formula & space group & system & theory & remark & result & observed \\
\hline
MgCd4HgS6 & Cm & neutral S vacancy (site 2 of 6), 36-atom cell, from the pure elements & PBEsol & - & E$_{form}$ 2.9 eV & - \\
1T-TiS$_{2}$ & - & Pt incorporated on the Ti sublattice, 1 out of 9 & LC-ωPBE+SOC & - & theoretical widest band gap in the vicinity of the Fermi level 4.996 eV; theoretical E$_{LUMO}$ − E$_{HOMO}$ 4.996 eV & undoped TiS2 (C6, P-3m1): optical gap 0.7 eV (298 K, Ti1+xS2, x near 0) \\
ZrGeO$_{4}$ & C2/c & Sc incorporated on the Zr sublattice, 1 out of 4 & SCAN & - & total magnetization of the cell 1 μ_B; max. atomic spin moment m$_{s}$ 0.084 μ_B & - \\
CaYPt$_{2}$ & Fm$\bar{3}$m & Au incorporated on the Pt sublattice, 1 out of 16 & r2SCAN & - & a 6.942 Å; average bond length at the dopant site (8 nearest neighbors) 3.043 Å; lattice volume change on a per-atom basis 0.521 % & - \\
Ir$_{2}$CoNi & I4/mmm & - & rev-vdW-DF2 & - & average DOS within approximately ±0.4 eV of the Fermi level 1.466 states/eV per atom; degree of spin polarisation around E$_{F}$ -10.51 %; max. atomic spin moment m$_{s}$ 0.490 μ_B & - \\
Mg4Rh7As6 & Im-3m & Mn substituting for Mg, 1 in 8 & r2SCAN & - & substitution energy E$_{sub}$ 0.7 eV & - \\
W2SeTe3 & - & neutral Te-on-Se antisite in a sheet, 36-atom cell, from the pure elements & N12 & doubtful: it includes the strain energy of another functional's geometry & E$_{form}$ 0.5 eV & - \\
InGaAl4As6 & Cm & neutral As vacancy (site 2 of 6), 36-atom cell & PBEsol & - & theoretical widest band gap in the vicinity of the Fermi level 0.353 eV; theoretical E$_{LUMO}$ − E$_{HOMO}$ 0.000 eV & - \\
InP & P42/mnm & (100) surface, 7.2 Å film & HSE06 & - & average nearest-neighbor distance ⟨d$_{NN}$⟩ 2.489 Å; film thickness t from the outermost nuclear positions 4.844 Å; shortest interatomic distance d$_{min}$ 2.455 Å & - \\
Cs$_{3}$AgO & P6$_{3}$/mmc & - & r2SCAN & - & cell volume per atom 41 Å³ per atom & - \\
KYIn$_{2}$I$_{6}$ & R3 & Br incorporated on the I sublattice (2-fold site), 1 out of 18 & vdW-DF2 & - & theoretical widest band gap in the vicinity of the Fermi level 2.609 eV; theoretical E$_{LUMO}$ − E$_{HOMO}$ 2.609 eV & - \\
(100)-oriented YbGa$_{2}$Al$_{2}$ surface & I4/mmm & 8.3-Å-thick slab & HSE06 & - & average DOS within approximately ±0.2 eV of the Fermi level 0.343 states/eV per atom & - \\
GeSb$_{3}$ & R$\bar{3}$m & - & HSE06 & doubtful & mixing energy relative to Sb and Ge in the R$\bar{3}$m structure 35.51 meV atom⁻¹ & - \\
V$_{2}$W$_{5}$ & - & (001)-oriented film, thickness ≈ 14 Å, indexed as {310} in the underlying cubic cell & PBEsol & - & work function φ 4.0 eV & - \\
NbPt$_{8}$ & I4/mmm & neutral vacancy on the Pt sublattice (next to 1 Nb and 11 Pt), 27 atoms/cell & HISS & - & average DOS within approximately ±0.4 eV of the Fermi level 0.569 states/eV per atom & - \\
LaRh$_{6}$Si$_{4}$ & P$\bar{6}$m2 & - & r2SCAN & - & a 7.007 Å; c-axis lattice parameter 3.817 Å & a = 7.006, c = 3.805 Å (single crystal, single-crystal X-ray diffraction) \\
ZnGePAs & I2$_{1}$2$_{1}$2$_{1}$ & Si incorporated on the Ge sublattice, 1 out of 8 & r2SCAN & - & substitution energy E$_{sub}$ -0.3 eV & - \\
SrCaAuSi$_{3}$ & Fmmm & Pt incorporated on the Au sublattice, 1 out of 4 & PBEsol & - & average DOS within approximately ±0.4 eV of the Fermi level 0.281 states/eV per atom & - \\
Mg$_{2}$NiAg & P4/mmm & - & r2SCAN & - & ΔE$_{f}$ -0.1 eV per atom & - \\
(010)-oriented SrSbO$_{2}$Cl surface & P2$_{1}$/m & 8.3-Å-thick slab & PBEsol & - & conduction band minimum below the vacuum level 2.3 eV & - \\
(110)-oriented TiNbVIr surface & F$\bar{4}$3m & 6.5-Å-thick slab & PBEsol & - & average DOS within approximately ±0.2 eV of the Fermi level 1.133 states/eV per atom & - \\
BiSbP2 & Pm & - & r2SCAN & - & cell volume per atom 25 Å³ per atom & - \\
Sc$_{2}$V$_{2}$O$_{7}$ & C2/m & S incorporated on the O sublattice (2-fold site), doped with 14.3% sulfur & HSE06 & doubtful & theoretical widest band gap in the vicinity of the Fermi level 1.239 eV & - \\
SrSn$_{4}$ & C2/c & - & LDA & - & average DOS within approximately ±0.4 eV of the Fermi level 0.489 states/eV per atom & - \\